Calculated properties

DFT (PBEsol) predicts that Zn8S5Se3 [P3m1] has a static relative permittivity of 9.5.

In the lab, AlN (F-43m) shows a static permittivity of 8.07 (film, from the ellipsometric dielectric function). DFT (PBE) predicts that zinc-blende aluminum nitride has a static relative permittivity of 8.6.

DFT (PBEsol) predicts that Ba2LuTaO6 [Fm-3m] has a static relative permittivity of 49.3.

DFT (PBEsol) predicts that orthorhombic Al2GaBN4 [Pmm2, no. 25] has a static relative permittivity of 12.1.

DFT (PBE) predicts that NaCl-type barium telluride (under uniaxial strain of +2.4% in the [001] direction, other dimensions fixed) has a static relative permittivity of 14.0.

As measured, AlP (F-43m) at ambient pressure has a static permittivity of 9.8 (300 K). r²SCAN+D3(BJ) predicts that zinc-blende aluminum phosphide [F-43m, no. 216] (at a pressure of 3 GPa) has a static relative permittivity of 9.3.

In experiments on unstrained GaN (wurtzite, P63mc), the static permittivity is 9. DFT (PBEsol) gives wurtzite gallium nitride [P63mc, no. 186] (+0.5% biaxial strain parallel to (0001)) a static relative permittivity of 10.6.

DFT (PBE) predicts that rhombohedral RbO3Cl [R3m, no. 160] has a static relative permittivity of 5.6.

DFT (PBEsol) gives trigonal zinc silicon nitride (ZnSiN2) [P3m1, no. 156] (remark: doubtful) a static relative permittivity of 10.6.

DFT (PBE) gives trigonal Zn3CdS2Se2 [P3m1, no. 156] (remark: doubtful) a static relative permittivity of 10.8.

As measured, MgF2 (phase not stated) has a static permittivity of 5.5 (radar frequency). PBE+D3(BJ) gives trigonal magnesium fluoride (MgF2) [P-3m1, no. 164] a static relative permittivity of 4.2.

r²SCAN+D3(BJ)-ATM predicts that CdY2S4 thiospinel has a static relative permittivity of 12.8.

DFT (PBE) gives orthorhombic ZnCdSeS [Pmm2, no. 25] (-1% biaxial strain parallel to (001)) (remark: doubtful) a static relative permittivity of 10.8.

DFT (PBE) predicts that InGa2Al3N6 [P3m1] (-0.8% biaxial strain in the (10-10) plane) (remark: doubtful) has a static relative permittivity of 10.1.

r2SCAN meta-GGA predicts that layered LiCoO2 [R-3m] (+3% biaxial strain in the (0001) plane) has a static relative permittivity of 15.0.

DFT (PBE) gives Cd2SSe [P-4m2] (remark: doubtful) a static relative permittivity of 11.6.

In the lab, CaCO3 (Pnma) shows a static permittivity of 8.67 (aragonite, at 1 MHz). DFT (PBEsol) gives aragonite calcium carbonate [Pnma, no. 62] a static relative permittivity of 10.2.

DFT (PBE) predicts that orthorhombic CdCaAsBr [Pmm2, no. 25] has a static relative permittivity of 9.9.

Experiment gives LuAlO3 (hexagonal) a static permittivity of 10 (film, accumulation capacitance). DFT (PBEsol) gives trigonal LuAlO3 [P3m1, no. 156] a static relative permittivity of 12.0.

PBE+D3(BJ) predicts that trigonal ZrHfS4 [P-3m1, no. 164] has a static relative permittivity of 34.0.

DFT (PBEsol) gives hexagonal GaSc5N6 [P-6m2, no. 187] a static relative permittivity of 31.0.

In the lab, AlSb (F-43m) shows a static permittivity of 12.04. DFT (PBEsol) gives B3 aluminum antimonide a static relative permittivity of 13.3.

PBE+D3(BJ) predicts that tetragonal Li2NaKSe2 [P4mm, no. 99] has a static relative permittivity of 9.8.

DFT (PBE) predicts that hexagonal TlScS2 [P63/mmc, no. 194] (-1.2% biaxial strain parallel to (10-10)) has a static relative permittivity of 27.8.

As measured, CsCl (Pm-3m) has a static permittivity of 7.2. DFT-LDA gives cubic cesium chloride (CsCl) [Pm-3m, no. 221] a static relative permittivity of 7.2.

DFT (PBE) gives CdZnS2 [P3m1] (-3% biaxial strain in the (0001) plane) (remark: doubtful) a static relative permittivity of 9.6.

DFT (PBEsol) predicts that trigonal InY2N3 [P-3m1, no. 164] (at a pressure of 10 GPa) has a static relative permittivity of 35.8.

DFT (PBE) predicts that rock-salt magnesium selenide [Fm-3m, no. 225] has a static relative permittivity of 19.7.

DFT (PBEsol) predicts that orthorhombic TaScBa2O6 [Pmm2, no. 25] (-3% (010) biaxial strain, out-of-plane dimension fixed) (remark: doubtful) has a static relative permittivity of 47.1.

PBE+D3(BJ) gives rhombohedral cadmium chloride (CdCl2) [R-3m, no. 166] (uniaxial [11-20] strain of -2%) a static relative permittivity of 6.9.

DFT (PBE) gives Al4P3As [Amm2] a static relative permittivity of 10.7.

In experiments on unstrained SiO2 (amorphous), the static permittivity is 3.9 (298 K). DFT (PBEsol) predicts that stishovite (silica) [P42/mnm, no. 136] (under uniaxial strain of +2.4% in the [110] direction, other dimensions fixed) has a static relative permittivity of 12.4.